Simulation summary

GFN1-xTB (tight binding) gives rutile TiO₂ (P4₂/mnm) (+1% isotropic strain within the (001) plane) a volume of 9 Å³ per atom. In experiments on unstrained TiO2 (P42/mnm), the volume is 10.39 Å³/atom (300 K, diffraction).